[r2SCAN meta-GGA] ScAlGa6O12 (#1): calculated smallest direct gap = 3.316 eV
[DFT-LDA] SbF5 (#194): calculated smallest direct gap = 4.042 eV
[PBE+D3(BJ)] β-BiI (C2/m), +4.5% biaxial strain in the (001) plane, other dimensions held: calculated smallest direct gap = 0.493 eV [experimental value: BiI (C2/m): band gap = 0.14 eV (ARPES on cleaved)]
[HSE06@PBE] alpha-ZnP2: calculated smallest direct gap = 2.292 eV [experimental value: smallest direct gap = 2.46 eV (optical spectra)]
[HSE06 hybrid DFT] B20 FeSi (remark: doubtful: the step to a band edge, which was taken from another method's bands, may not hold here): calculated smallest direct gap = 1.432 eV [experimental value: smallest direct gap = 0.08 eV (single crystal, 4.2 K, infrared reflectivity and THz spectroscopy)]
[PBE0@PBE] Ga2AlB3P6 (#38): calculated smallest direct gap = 2.173 eV
[HSE06 hybrid DFT] Sn2ZrTiO6 (P4/mmm): calculated smallest direct gap = 2.491 eV
[r²SCAN0] In2SbAs (#115), constrained to the Ga2SbAs lattice: calculated smallest direct gap = 1.671 eV [experimental value: InAs0.50Sb0.50 (alloy, zinc blende, F-43m): band gap = 0.11 eV (film, 5 K, magneto-infrared transmission)]